r²SCAN run on Cu2K2TeO6 (C2/m, #12) finished: theoretical least direct gap = 1.60 eV
HSE run on Li5CuN2 (Pmmm) finished: formation energy = -0.34 eV/atom
r2SCAN+rVV10 run on Ba3MnFeO7H2 (P1, #1) finished: density = 5.81 g/cm³, energy above competing phases = 7 meV/atom, cohesive energy = 5.15 eV/atom, states at Fermi level = 0.10 per eV per atom
r2SCAN+rVV10 run on NaSbSe2 (C2/c, #15) finished: density = 4.75 g/cm³, cohesive energy = 3.08 eV/atom [experiment: NaSbSe2 (β, NaCl type, high-temperature modification, Fm-3m): density 4.73 g/cm³ (X-ray density)]
r²SCAN run on Al2PtIr (P4/mmm, #123) finished: theoretical band gap = 0.00 eV
r²SCAN run on OsLiAs (P4/nmm, #129) finished: density = 9.12 g/cm³, energy above competing phases = 140 meV/atom, cohesive energy = 4.51 eV/atom, states at Fermi level = 0.31 per eV per atom
r²SCAN run on NiRhO(AsO4) (C2/c) finished: formation energy = -1.14 eV/atom
r²SCAN run on Ba2LaCu3O6 (P4/mmm) finished: formation energy = -2.10 eV/atom
a test of r2SCAN+U's magnetic order (no splitting calculated) run on MnFeO4H2 (P21, #4) finished: mean altermagnetic splitting in HSE06 = 0.000 eV
PBE0 run on copper hydroxide fluoride (Cu(OH)F) (P21/c, #14) finished: theoretical band gap = 4.87 eV
rev-vdW-DF2 run on AcCl2F (P63/mmc, #194) finished: magnetic moment = 0.00 μB/atom
r2SCAN+rVV10 run on Fe(CN)2 (P42/mnm) finished: density = 3.10 g/cm³, energy above competing phases = 462 meV/atom, cohesive energy = 5.60 eV/atom [experiment: Fe(CN)2 (amorphous): density 1.601 g/cm³ (298 K)]
r²SCAN run on Bi2PbS4 (R-3m, #166) finished: volume = 27.1 Å³/atom [experiment: Bi2PbS4 (Pnma): volume 25.19 Å³/atom (diffraction)]
r²SCAN run on Au2GdGe2 (I4/mmm, #139) finished: mass that the first step takes up as N2 = 0.7 %
GGA-PBE run on PbRh2Y (Fm-3m, #225) finished: density = 10.87 g/cm³, energy above competing phases = 31 meV/atom, cohesive energy = 5.17 eV/atom, states at Fermi level = 1.33 per eV per atom
r2SCAN linear response, mean field run on Ba3Fe8Ge2As6 (Amm2), transition: Néel finished: mean-field Néel temperature by linear response = 1647 K
r²SCAN run on bct elemental silicon (I4/mmm, #139) finished: density = 2.19 g/cm³, energy above competing phases = 117 meV/atom [experiment: Si (cubic, Fd-3m): density 2300 kg/m³, or 2.3 g/cm³]
r²SCAN run on dilithium nickel tetrafluoride (Li2NiF4) (Imma, #74) finished: density = 3.50 g/cm³, energy above competing phases = 6 meV/atom, cohesive energy = 4.39 eV/atom [experiment: Li2NiF4 (inverse spinel, Fd-3m): density 3.44 g/cm³]
r²SCAN run on NaCl-type lithium hydride finished: formation energy = -0.47 eV/atom [experiment: formation enthalpy -90.54 kJ/mol (298.15 K)]
r²SCAN run on Cr3Si11O16Se9 (P-3m1, #164) finished: magnetic moment = 0.00 μB/atom
r²SCAN run on GaTaTi2C2 (P63/mmc, #194) finished: formation energy = -0.86 eV/atom
GGA-PBE run on CoSeS (P213, #198) finished: formation energy = -0.31 eV/atom
r²SCAN run on GaFeMnO4 (Imma, #74) finished: volume = 10.6 Å³/atom
r2SCAN+rVV10 run on ScHg2TlF6 (Pmmm, #47) finished: formation energy = -2.62 eV/atom